Simulation summary

TaRh₂Al (P4/mmm, No. 123), at the lattice parameters of WRh₂Al / PBEsol (remark: without LO-TO splitting) / maximum zone-center phonon frequency (no LO-TO splitting): 357 cm-1
ScPdAg (Cmcm, No. 63) / PBEsol (remark: without LO-TO splitting) / maximum zone-center phonon frequency (no LO-TO splitting): 247 cm-1
Al₂CO (R3̄m, No. 166), 3 GPa / PBEsol (remark: without LO-TO splitting) / maximum zone-center phonon frequency (no LO-TO splitting): 775 cm-1
MnGa (P2₁3, No. 198), 15 GPa / HSEsol (remark: without LO-TO splitting) / maximum zone-center phonon frequency (no LO-TO splitting): 300 cm-1
AlZnSn (P6₃mc, No. 186) / PET-MAD-S 1.6 (machine-learned potential) (remark: without LO-TO splitting) / maximum zone-center phonon frequency (no LO-TO splitting): 227 cm-1
Mg₂ZnCdSn₂O₈ (Imm2, No. 44) / r²SCAN (remark: without LO-TO splitting) / maximum zone-center phonon frequency (no LO-TO splitting): 692 cm-1
Li₃NbS₃Te (R3m, No. 160), +1% biaxial strain parallel to (0001) / r²SCAN (remark: without LO-TO splitting) / maximum zone-center phonon frequency (no LO-TO splitting): 475 cm-1
Cd₃ZnSTe₃ (R3m, No. 160) / r²SCAN (remark: without LO-TO splitting) / maximum zone-center phonon frequency (no LO-TO splitting): 269 cm-1
CrNiO₃ (R3̄, No. 148) / CHGNet 0.3.0 (machine-learned potential) (remark: without LO-TO splitting) / maximum zone-center phonon frequency (no LO-TO splitting): 505 cm-1
WSi (P4/nmm, No. 129), under uniaxial strain of +2% in the [100] direction / PBEsol (remark: without LO-TO splitting) / maximum zone-center phonon frequency (no LO-TO splitting): 382 cm-1
PbCd2ZnSe4 (Pm), -1.2% biaxial strain in the (001) plane / PBEsol (remark: without LO-TO splitting) / maximum zone-center phonon frequency (no LO-TO splitting): 214 cm-1
Sr₃PbSe₄ (Pmmm, No. 47) / r²SCAN (remark: without LO-TO splitting) / maximum zone-center phonon frequency (no LO-TO splitting): 158 cm-1
γ-InSe (R3m, No. 160), -3% biaxial strain parallel to (0001) / rev-vdW-DF2 (remark: without LO-TO splitting) / maximum zone-center phonon frequency (no LO-TO splitting): 229 cm-1 [measured: unstrained InSe (γ (3R), R3m): highest zone-centre phonon = 225 cm⁻¹ (single crystal, A1 nonpolar mode, Raman scattering)]
LiInTe₂ (P3̄m1, No. 164), under uniaxial strain of -1.5% in the [112̄0] direction / HSE06 (remark: without LO-TO splitting) / maximum zone-center phonon frequency (no LO-TO splitting): 242 cm-1
InGa₂AlSb₄ (I4̄, No. 82) / PET-MAD-S 1.6 (machine-learned potential) (remark: without LO-TO splitting) / maximum zone-center phonon frequency (no LO-TO splitting): 299 cm-1
CaAu2Ge2 (I4/mmm) / PBEsol (remark: without LO-TO splitting) / maximum zone-center phonon frequency (no LO-TO splitting): 247 cm-1
Hf₂ZrN (Cmmm, No. 65), under uniaxial strain of +1.2% in the [010] direction / PBEsol (remark: without LO-TO splitting) / maximum zone-center phonon frequency (no LO-TO splitting): 630 cm-1
Pt₇Ni₂ (P3̄1m, No. 162), +2.4% biaxial strain parallel to (112̄0) / PBEsol (remark: without LO-TO splitting) / maximum zone-center phonon frequency (no LO-TO splitting): 192 cm-1
Rh₂Ru (Immm, No. 71) / PBEsol (remark: without LO-TO splitting) / maximum zone-center phonon frequency (no LO-TO splitting): 228 cm-1
hcp Ru (P63/mmc), +3% uniaxial strain along [0001], other dimensions held / PBEsol (remark: without LO-TO splitting) / maximum zone-center phonon frequency (no LO-TO splitting): 218 cm-1
La₂CoNiO₆ (R3̄, No. 148), strained +1.2% in shear between [112̄0] and [11̄00] / MACE-MPA-0 (machine-learned potential) (remark: without LO-TO splitting) / maximum zone-center phonon frequency (no LO-TO splitting): 387 cm-1
In3PAsSb (Imm2) / PBEsol (remark: without LO-TO splitting) / maximum zone-center phonon frequency (no LO-TO splitting): 285 cm-1
perovskite Ti₃AlC, under uniaxial strain of +0.75% in the [110] direction / r²SCAN (remark: without LO-TO splitting) / maximum zone-center phonon frequency (no LO-TO splitting): 695 cm-1
TaNbAs4 (Cm), +1.5% uniaxial strain along [001] / MACE-MPA-0 (machine-learned potential) (remark: without LO-TO splitting) / maximum zone-center phonon frequency (no LO-TO splitting): 258 cm-1
Hf₂TiSe₄Te₂ (P3m1, No. 156), strained +4.5% in shear between [112̄0] and [0001] / rVV10 (remark: without LO-TO splitting) / maximum zone-center phonon frequency (no LO-TO splitting): 265 cm-1
ZrP₂O₆F₂ (P3̄m1, No. 164), +3% biaxial strain parallel to (0001) / SevenNet-0+D3(BJ) (machine-learned potential) (remark: without LO-TO splitting) / maximum zone-center phonon frequency (no LO-TO splitting): 1054 cm-1
Tl₂O₂ClI (Pmm2, No. 25) / rVV10 (remark: without LO-TO splitting) / maximum zone-center phonon frequency (no LO-TO splitting): 509 cm-1
SrPbF6 (Fm-3m) / PBEsol (remark: without LO-TO splitting) / maximum zone-center phonon frequency (no LO-TO splitting): 547 cm-1
LiYSe₂ (I4₁/amd, No. 141) / HSEsol+SOC (remark: without LO-TO splitting) / maximum zone-center phonon frequency (no LO-TO splitting): 201 cm-1
SO2 (P21), at 3 GPa / vdW-DF-C09 (remark: without LO-TO splitting) / maximum zone-center phonon frequency (no LO-TO splitting): 1157 cm-1 [measured: SO2 (Aea2) at ambient pressure: highest zone-centre phonon = 1322 cm⁻¹ (infrared absorption)]
NbVW₂ (P4/mmm, No. 123) / HSE12 (remark: without LO-TO splitting) / maximum zone-center phonon frequency (no LO-TO splitting): 335 cm-1
TiAl3-type Pd₃In (I4/mmm, No. 139), under uniaxial strain of +2.25% in the [110] direction / HSE06 (remark: without LO-TO splitting) / maximum zone-center phonon frequency (no LO-TO splitting): 198 cm-1